Calculated properties

- Al9ZnMnMo (P-6m2): PBE crystal density 3.951 g/cm³, mean nearest-neighbour distance 2.640 Å, unit cell dimension a 8.762 Å, c lattice constant 2.902 Å, average distance from the Zn site to its 14 nearest neighbors 3.087 Å
- Nb2TiHfO8 (I-42m): PBEsol crystal density 7.172 g/cm³, mean nearest-neighbour distance 1.962 Å, unit cell dimension a 4.953 Å, c lattice constant 10.20 Å, average distance from the Nb site to its 4 nearest neighbors 2.007 Å
- Bh PtCo: PBEsol crystal density 16.14 g/cm³, mean nearest-neighbour distance 2.610 Å, unit cell dimension a 2.679 Å, c lattice constant 4.205 Å, average distance from the Co site to its 12 nearest neighbors 2.644 Å [experiment: PtCo (P4/mmm): density 15.5 g/cm³]
- Hg6Mg2SeSTe6 (R3m): PBEsol crystal density 6.881 g/cm³, mean nearest-neighbour distance 2.671 Å, unit cell dimension a 8.959 Å, c lattice constant 22.17 Å, average distance from the Mg site to its 4 nearest neighbors 2.727 Å
- thortveitite-type magnesium pyroarsenate: PBE crystal density 3.813 g/cm³, mean nearest-neighbour distance 1.777 Å, unit cell dimension a 6.614 Å, unit-cell edge length b 8.675 Å, c lattice constant 4.842 Å, lattice parameter β (conventional cell) 103.3 degrees [experiment: density 4.004 g/cm³ (thortveitite type, X-ray density), a = 6.567, b = 8.524, c = 4.739 Å (X-ray diffraction, on the paper's own axes)]
- Sn7SSe3Te3 (Cm): r2SCAN crystal density 5.907 g/cm³, mean nearest-neighbour distance 2.850 Å, unit cell dimension a 14.08 Å, unit-cell edge length b 6.192 Å, c lattice constant 9.700 Å, lattice parameter β (conventional cell) 99.83 degrees
- SnNiCo2 (Fm-3m): PBEsol crystal density 9.820 g/cm³, mean nearest-neighbour distance 2.531 Å, unit cell dimension a 5.845 Å, average distance from the Co site to its 8 nearest neighbors 2.531 Å
- AuYNa2F6 (Fm-3m): PBE crystal density 3.789 g/cm³, mean nearest-neighbour distance 2.402 Å, unit cell dimension a 9.211 Å, average distance from the F site to its 2 nearest neighbors 2.303 Å
- La2Zr2O7 (Fd-3m), -0.8% uniaxial strain along [001]: PBEsol crystal density 6.160 g/cm³, mean nearest-neighbour distance 2.157 Å, distance from oxygen to the closest atom in its first coordination shell 2.094 Å, distance from oxygen to the furthest atom in its first coordination sphere 2.322 Å, avg. transverse strain εT 0.231 % [experiment: unstrained La2Zr2O7 (pyrochlore, Fd-3m): density 6.0941 g/cm³ (ceramic, theoretical density from XRD cell, X-ray lattice parameter)]
- ZrTi4N5 (Immm): PBE crystal density 5.776 g/cm³, mean nearest-neighbour distance 2.132 Å, unit cell dimension a 3.055 Å, unit-cell edge length b 4.336 Å, c lattice constant 15.31 Å, average distance from the Ti site to its 6 nearest neighbors 2.154 Å
- Pb2GeSi5 (Cm): PBEsol crystal density 5.352 g/cm³, mean nearest-neighbour distance 2.459 Å, unit cell dimension a 8.114 Å, unit-cell edge length b 8.253 Å, c lattice constant 5.815 Å, lattice parameter β (conventional cell) 90.87 degrees
- cubic perovskite potassium nickel trifluoride: PBEsol (remark: not the ground state) crystal density 4.015 g/cm³, mean nearest-neighbour distance 2.166 Å, unit cell dimension a 4.000 Å, average distance from the Ni site to its 6 nearest neighbors 2.000 Å [experiment: density 3.978 g/cm³ (perovskite, 298 K, X-ray density, X-ray powder diffraction), a = 4.013 Å (perovskite, cubic or pseudocubic cell)]
- ZrHf2CAs (R3m): r2SCAN crystal density 10.01 g/cm³, mean nearest-neighbour distance 2.459 Å, unit cell dimension a 3.420 Å, c lattice constant 26.30 Å, average distance from the As site to its 6 nearest neighbors 2.695 Å
- WV3S4Se4 (P-6m2): PBE+D3(BJ) crystal density 5.971 g/cm³, mean nearest-neighbour distance 2.414 Å, unit cell dimension a 3.212 Å, c lattice constant 24.30 Å, average distance from the W site to its 6 nearest neighbors 2.420 Å
- AlP (P-6m2), at 2 GPa: rev-vdW-DF2 crystal density 2.920 g/cm³, mean nearest-neighbour distance 2.547 Å, closest interatomic contact involving aluminum 2.547 Å [experiment: AlP (cubic, F-43m) at ambient pressure: density 2.4 g/cm³ (300 K)]
- WCO (C2/m): r2SCAN crystal density 12.38 g/cm³, mean nearest-neighbour distance 1.897 Å, unit cell dimension a 7.787 Å, unit-cell edge length b 2.893 Å, c lattice constant 5.755 Å, lattice parameter β (conventional cell) 118.7 degrees
- Sn2SiGeTe8 (Imm2): PBEsol crystal density 6.034 g/cm³, mean nearest-neighbour distance 2.780 Å, unit cell dimension a 9.532 Å, unit-cell edge length b 9.652 Å, c lattice constant 8.130 Å, average distance from the Te site to its first coordination shell 2.966 Å
- ZrSi3C4 (P3m1): PBEsol crystal density 3.964 g/cm³, mean nearest-neighbour distance 1.923 Å, unit cell dimension a 3.188 Å, c lattice constant 10.64 Å, average distance from the Zr site to its 4 nearest neighbors 2.118 Å
- HfGeSi2O8 (C2): PBEsol crystal density 3.493 g/cm³, mean nearest-neighbour distance 1.662 Å, unit cell dimension a 7.488 Å, unit-cell edge length b 7.462 Å, c lattice constant 7.408 Å, lattice parameter β (conventional cell) 90.87 degrees
- cubic barium zirconate (Pm-3m), [110] axis strained uniaxially by -2.4%: PBEsol crystal density 6.311 g/cm³, mean nearest-neighbour distance 2.247 Å, distance from zirconium to the closest atom in its first coordination shell 2.080 Å, distance from zirconium to the furthest atom in its first coordination sphere 2.104 Å, avg. transverse strain εT 0.652 % [experiment: unstrained BaZrO3 (cubic, Pm-3m): density 6.26 g/cm³ (theoretical (X-ray) density)]
- half-Heusler CuMgSb (F-43m), (001) in-plane biaxial strain of -1.5%: PBEsol crystal density 6.038 g/cm³, mean nearest-neighbour distance 2.656 Å, distance from magnesium to the closest atom in its first coordination shell 2.656 Å, distance from magnesium to the furthest atom in its first coordination sphere 2.656 Å, ε⊥ (normal to the (001) plane) 1.353 %
- zinc-blende cadmium oxide, (110) in-plane biaxial strain of +1%: PBEsol crystal density 6.489 g/cm³, mean nearest-neighbour distance 2.201 Å, distance from oxygen to the closest atom in its first coordination shell 2.201 Å, distance from oxygen to the furthest atom in its first coordination sphere 2.203 Å, ε⊥ (normal to the (110) plane) -1.319 % [experiment: unstrained CdO (rock-salt, Fm-3m): density 8.15 g/cm³]
- beta-GaSe (P63/mmc): PBE+D3(BJ) crystal density 5.029 g/cm³, mean nearest-neighbour distance 2.459 Å, unit cell dimension a 3.769 Å, c lattice constant 15.96 Å, average distance from the Se site to its 3 nearest neighbors 2.475 Å [experiment: density 5.03 g/cm³ (hexagonal), a = 3.755 Å (β (GaS type), β assignment uncertain)]
- Ru6ZrGe3Si3 (P-6m2): PBEsol crystal density 8.675 g/cm³, mean nearest-neighbour distance 2.469 Å, unit cell dimension a 5.332 Å, c lattice constant 7.772 Å, average distance from the Ru site to its 10 nearest neighbors 2.610 Å